First-principles data

monoclinic ReMo3S4Te4 in No. 6 by r2SCAN+D3(BJ) => V/N 21 Å³ per atom
Sc3InN4 in P21/m by PBE => V/N 12 Å³ per atom
monoclinic CrHf2Ta3Sb2 in No. 6 by PBE => V/N 19 Å³ per atom
wurtzite ZnO by r²SCAN => V/N 12 Å³ per atom; vs measured: volume 11.90 Å³/atom (293 K, diffraction)
AuIn2Sn2 in Aea2, +3% biaxial strain in the (001) plane by MACE-MPA-0 (machine-learned potential) => V/N 26 Å³ per atom
cubic FeCo3 in No. 221 by r²SCAN => V/N 11 Å³ per atom
tetragonal WO3 in No. 129, biaxially strained by +0.75% in the (001) plane by PBEsol => V/N 14 Å³ per atom; vs measured: unstrained WO3 (P4/nmm): volume 13.83 Å³/atom (diffraction)
δ-MoN in No. 186 by PBE => V/N 10 Å³ per atom; vs measured: volume 10.01 Å³/atom (diffraction)